First-principles data

Sr2RhH5 (I4mm) / DD-r2SCANH with spin-orbit coupling / calculated bandgap energy: 1.43 eV
tetragonal ZrMoF6 (I4/mmm, no. 139) / r²SCAN / calculated bandgap energy: 1.84 eV
orthorhombic Ba4CaZr3O11 (Amm2, no. 38) / HSE / calculated bandgap energy: 4.49 eV
PbBr2 (P4/nmm) / r2SCAN+rVV10 / calculated bandgap energy: 2.85 eV [observed: PbBr2 (Pnma): optical gap = 3.97 eV (8 K, polarized reflectance)]
tetragonal K2PdS6 (P42/m, no. 84) / HSE / calculated bandgap energy: 1.88 eV
orthorhombic MgS2 (Pnnm, no. 58) / HSEsol / calculated bandgap energy: 2.99 eV
trigonal Ba2MnRhO6 (P-3m1, no. 164) / r2SCAN+U / calculated bandgap energy: 0.20 eV
tetragonal TiFe3N (P4/nmm, no. 129) / r²SCAN / calculated bandgap energy: 0.00 eV
tetragonal Li2MgHfO4 (I-4m2, no. 119) / DD-r2SCANH with spin-orbit coupling / calculated bandgap energy: 6.64 eV
orthorhombic Sr2MgP2 (Cmc21, no. 36) / HSE / calculated bandgap energy: 1.98 eV
Th6InAl (Fm-3m) / r²SCAN / calculated bandgap energy: 0.00 eV
Sr2As2O7 (C2/m) / HSE / calculated bandgap energy: 5.57 eV
monoclinic SrZnSbH (Cm, no. 8) / HSE / calculated bandgap energy: 1.78 eV
hexagonal LuAl3C3 (P63/mmc, no. 194) / G0W0 with spin-orbit coupling / calculated bandgap energy: 0.76 eV
cubic MgFeRh2 (Fm-3m, no. 225) / r²SCAN / calculated bandgap energy: 0.00 eV
Na2Bi (P6/mmm) / r²SCAN / calculated bandgap energy: 0.00 eV